{"compound": "MnFePtNi", "space_group": "Pmmm", "system": "+2.4% strain applied along the [100] axis", "method": "SevenNet-l3i5 (machine-learned potential)", "volume [Å³ per atom]": 12.7}
{"compound": "CsGdGeS4", "space_group": "P212121", "method": "PBE+U", "energy of formation [eV per atom]": -1.56}
{"compound": "CuGaW2O8", "space_group": "P2", "method": "AM05", "computed smallest direct gap [eV]": 0.571}
{"compound": "CaBi2V2O9", "space_group": "Aea2", "method": "PBE+U", "lattice constant a [Å]": 5.459, "lattice constant b [Å]": 23.76, "lattice constant c [Å]": 5.576}
{"compound": "GeSi3", "space_group": "P3m1", "system": "under biaxial strain of -2.4% in the (0001) plane", "method": "PBE", "mean electron mass [electron masses]": 0.27}
{"compound": "Cd3Zn3S5Se", "space_group": "P3m1", "system": "+3% strain applied along the [11-20] axis", "method": "Stillinger-Weber (force field)", "energy relative to the unstrained cell [meV/atom]": 6.570, "uniaxial stress, positive in tension [GPa]": 3.084}
{"compound": "CuTl5Se8", "space_group": "P-42m", "method": "PBE", "volume [Å³ per atom]": 30.7}
{"compound": "In2Al4N5Sb", "space_group": "P3m1", "system": "under biaxial strain of -1% in the (0001) plane", "method": "rev-vdW-DF2", "density of states within about 0.4 eV of the Fermi level [states/eV per atom]": 0.112, "energy relative to the unstrained cell [meV/atom]": 2.933, "mean in-plane stress, positive in tension [GPa]": -3.198}
{"compound": "BaPbZr2O6", "space_group": "Pmm2", "method": "PBEsol", "energy of formation [eV per atom]": -2.94}
{"compound": "CoAgTe4", "space_group": "P2/m", "method": "rev-vdW-DF2", "shortest distance from Co to its first shell of neighbours [Å]": 2.543, "longest distance from Co to its first shell of neighbours [Å]": 2.585}
{"compound": "Al2BAs3", "space_group": "P3m1", "system": "lattice fixed to that of Ga2BAs3", "method": "CHGNet 0.3.0 (machine-learned potential)", "bulk modulus [GPa]": 68}
{"compound": "HgZnS2", "space_group": "P3m1", "method": "LDA (VWN)", "remark": "doubtful: the gap is so narrow that the bands may be inverted", "mean electron mass [electron masses]": 0.05}
{"compound": "h-BN", "space_group": "P63/mmc", "system": "-2% biaxial strain in the (0001) plane", "method": "LDA", "computed band gap [eV]": 3.54, "experiment": "unstrained BN (h-BN, P63/mmc): band gap = 5.9 eV (approximate)"}
{"compound": "CuCdAsBr", "system": "sheet, on the lattice of CuZnAsBr", "method": "PBEsol", "density of states within about 0.2 eV of the Fermi level [states/eV per atom]": 0.238}
{"compound": "LiCoPO4", "space_group": "Pnma", "method": "HSE06", "computed band gap [eV]": 4.71, "experiment": "optical gap = 4.6 eV (powder, main absorption edge in diffuse reflectance)"}
{"compound": "Mg3Zn2O5", "space_group": "C2/m", "system": "-0.8% biaxial strain in the (001) plane", "method": "PBE+D4", "energy relative to the unstrained cell [meV/atom]": 1.196, "mean in-plane stress, positive in tension [GPa]": -2.508}
{"compound": "In3NAsSb", "space_group": "P3m1", "method": "SevenNet-l3i5 (machine-learned potential)", "volume [Å³ per atom]": 26.5}
{"compound": "SrPbZr2O6", "space_group": "Pmm2", "system": "+1% uniaxial strain along [010]", "method": "PBEsol", "lattice constant a [Å]": 4.107, "lattice constant b [Å]": 8.343, "lattice constant c [Å]": 4.198, "density [g/cm³]": 6.618, "mean distance to the nearest neighbour [Å]": 2.151, "shortest distance from O to its first shell of neighbours [Å]": 1.994}
{"compound": "MgPb3O4", "space_group": "I4mm", "method": "LDA", "mean electron mass [electron masses]": 0.40}
{"compound": "BaSrTi2O6", "space_group": "Fm-3m", "system": "(001) in-plane biaxial strain of +3%, no out-of-plane cell relaxation", "method": "LDA", "computed smallest direct gap [eV]": 1.598, "experiment": "BaSrTi2O6 (alloy, Pm-3m): smallest direct gap = 3.96 eV (film, optical transmittance)"}
{"compound": "CrHfN2", "space_group": "P4/mmm", "method": "SevenNet-l3i5 (machine-learned potential)", "lowest optical phonon at the zone centre (negative if imaginary) [cm⁻¹]": -131.4}
{"compound": "InScO3", "space_group": "C2/m", "method": "PBE", "mean electron mass [electron masses]": 0.41}
{"compound": "rock-salt ZrN", "space_group": "Fm-3m", "method": "PBE", "elastic constant C44 [GPa]": 116.1, "Poisson's ratio (Hill average)": 0.255, "longitudinal speed of sound in a polycrystal [km/s]": 7.906, "transverse speed of sound in a polycrystal [km/s]": 4.535, "elastic Debye temperature [K]": 650.3, "experiment": "C44 = 138 GPa (rock salt), Poisson's ratio = 0.25, Debye temperature = 515 K (calorimetric)"}
{"compound": "alpha-K2CO3", "method": "r2SCAN", "mean electron mass [electron masses]": 0.60}
{"compound": "PbSb2O6", "space_group": "R-3m", "system": "4.5 GPa", "method": "PBE", "lattice constant a [Å]": 10.45, "lattice constant c [Å]": 11.15, "density [g/cm³]": 7.742, "mean distance to the nearest neighbour [Å]": 2.052, "shortest distance from Pb to its first shell of neighbours [Å]": 2.408, "longest distance from Pb to its first shell of neighbours [Å]": 2.784}
{"compound": "ZrTiSi2O8", "space_group": "P321", "system": "ordered P321 structure with 0% unlike-atom pairs", "method": "PBE", "energy relative to the P3 order [meV/atom]": 4.641}
{"compound": "NbMoTiVSi4", "space_group": "Pmm2", "system": "under biaxial strain of +2.4% in the (010) plane", "method": "PET-MAD-S 1.6 (machine-learned potential)", "volume [Å³ per atom]": 14.8}
{"compound": "SbSBr", "space_group": "Pnma", "system": "under biaxial strain of +2.25% in the (001) plane", "method": "PET-OMAD-S+D3(BJ) (machine-learned potential)", "energy relative to the unstrained cell [meV/atom]": 3.901, "mean in-plane stress, positive in tension [GPa]": 1.105}
{"compound": "Hf2WMo3N6", "space_group": "P3m1", "system": "4 GPa", "method": "TPSS", "computed band gap [eV]": 0.00}
{"compound": "Pb2ZrHfO6", "space_group": "I4mm", "method": "PBE", "hole mass (harmonic mean over directions) [m_e]": 0.610}
{"compound": "ScInGaN3", "space_group": "P3m1", "method": "SCAN", "volume [Å³ per atom]": 11.1}
{"compound": "La2BiAlO6", "space_group": "P4/mmm", "method": "r2SCAN", "density [g/cm³]": 7.254, "mean distance to the nearest neighbour [Å]": 2.122, "lattice constant a [Å]": 5.727, "lattice constant c [Å]": 4.256, "mean distance from the Bi site to its 6 nearest neighbours [Å]": 2.194}